First-principles data

compound	symmetry	system	functional	remark	computed E_gap [eV]	lab value
AuS2I	C2221	-	HSE06+D3	-	1.22	-
AlSH	P1	-	GW (G0W0 from LDA)	-	3.17	-
CS2	Cmce	-0.8% biaxial strain in the (001) plane	HSE06+D3	-	4.27	-
C5H8F4N2O	C2/c	under 2 GPa	DD-RSH-CAM	-	9.84	-
ZrPdAuIn	F-43m	(111)-plane biaxial strain: -1%	vdW-DF-C09	-	0.00	-
Na2CuAsO4	P1	at the lattice parameters of Ag2CuAsO4	B1WC	-	2.13	-
VFeCoGa	F-43m	-1.6% [001] uniaxial strain	PBEsol+DMFT	-	0.00	-
CuZnAs	P63mc	-	LDA	-	0.00	-
Rb2MgHgF6	Fm-3m	-	rMS-RPBEl	-	3.20	-
C2H5N3O3	Cc	under 2 GPa	HSE06+D3(BJ)	-	4.55	-
stannous telluride	Pnma	-	LDA	doubtful: the gap is so narrow that the bands may be crossed or inverted	0.13	SnTe (Fm-3m): band gap = 0.2 eV
AgBGeSe4	I-4	-	DD-RSH-CAM	-	2.50	-
SnSi2	Fm-3m	-	PBEsol	-	0.00	-
RhPd4Zn5	P4/mmm	+3% [001] uniaxial strain	HSE12s	-	0.00	-
Ga2P2SnO8	P-3	at the lattice parameters of In2P2SnO8	HSEsol	-	4.89	-
PbNa2GeO4	I222	-	HSE06	-	3.94	-